monoclinic MgSb₂S₄ [C2/m, no. 12] / hybrid DFT (HSE06) / calculated smallest direct gap: 2.47 eV / calculated band gap with SOC: 1.94 eV / calculated minimum vertical band gap in the presence of SOC: 2.43 eV
monoclinic In(SO₄)(OH) [C2/c, no. 15] / hybrid DFT (HSE06) / calculated smallest direct gap: 5.38 eV / calculated band gap with SOC: 5.38 eV
orthorhombic lithium cyanide (LiCN) [Pnma, no. 62] / hybrid DFT (HSE06) / calculated smallest direct gap: 7.31 eV / calculated band gap with SOC: 7.31 eV
monoclinic CdGe₂Br₆ [C2/m, no. 12] / r²SCAN+rVV10 / calculated smallest direct gap: 2.78 eV
Pr3NbO7 [Cmcm] / hybrid DFT (HSE06) (remark: 4f levels left out) / calculated smallest direct gap: 4.32 eV
rhombohedral trizinc tellurate (Zn₃TeO₆) [R-3, no. 148] / DFT (r2SCAN) / calculated smallest direct gap: 2.26 eV / calculated band gap with SOC: 2.12 eV
monoclinic C₁₃H₉ClF₅N [Pc, no. 7] / hybrid DFT (HSE06) / calculated smallest direct gap: 5.33 eV / calculated band gap with SOC: 5.28 eV
monoclinic KLuGeSe₃ [P2₁/m, no. 11] / hybrid DFT (HSE06) / calculated smallest direct gap: 1.61 eV / calculated band gap with SOC: 1.50 eV
orthorhombic Rb₂Ni₃S₄ [Fmmm, no. 69] / hybrid DFT (HSE06) / calculated smallest direct gap: 2.60 eV / calculated band gap with SOC: 2.27 eV
orthorhombic sodium metaniobate (NaNbO₃) [Pmn2₁, no. 31] / hybrid DFT (HSE06) / calculated smallest direct gap: 3.77 eV / calculated band gap with SOC: 3.76 eV; vs expt.: NaNbO3 (Pbcm): smallest direct gap 4.45 eV (295 K, spectroscopic ellipsometry), band gap 3.4 eV (photoconductivity)
tetragonal YAlO₂S [P4mm, no. 99] / hybrid DFT (HSE06) / calculated smallest direct gap: 4.67 eV / calculated band gap with SOC: 4.63 eV
LiGd2RuO6 [P21/c] / hybrid DFT (HSE06) / calculated smallest direct gap: 2.66 eV